Computed values

Fe$_3$NiB$_2$ (Fmm2), -3% axial strain in the [001] direction / PBE / density of states within about 0.2 eV of the Fermi energy 0.716 states/eV per atom / spin polarization near the Fermi level -20.22 % / maximum spin magnetic moment on a single atom 2.038 μB
SnGe$_7$Se$_5$Te$_3$ (Pm), (001)-plane biaxial strain: +4.5% / rev-vdW-DF2 / maximum first-shell bond length around selenium 2.759 Å / strain along the (001) plane normal -2.269 %
GeSb2Te4 (R-3m), +1.5% biaxial strain in the (10-10) plane / PBEsol / energy relative to the unstrained structure 2.774 meV atom⁻¹ / ⟨σ$_∥$⟩ (tension positive) 1.020 GPa
Ga$_3$AlP$_3$As (Cm), (010)-plane biaxial strain: +3% / HSE06@PBE / calculated smallest valence-to-conduction band gap at the same k-point 1.869 eV
Ga$_3$AlP$_2$Sb$_2$ (P3m1) / PET-MAD-S 1.6 (machine-learned potential) / bulk elastic modulus 63 GPa
NiCl$_2$, nanosheet / HSE06 / electron affinity (EA) 3.84 eV
CuInO$_2$ (P4mm), P = 2 GPa / PBE / mean atomic volume 12.5 A^3/atom; vs experiment: CuInO2 (R-3m) at ambient pressure: volume = 13.60 Å³/atom (diffraction)
SrFe$_2$P$_4$O$_{14}$ (P$\bar{1}$), (001)-plane biaxial strain: -3% / PBEsol (remark: not the ground state; doubtful) / electron effective mass 6.37 m₀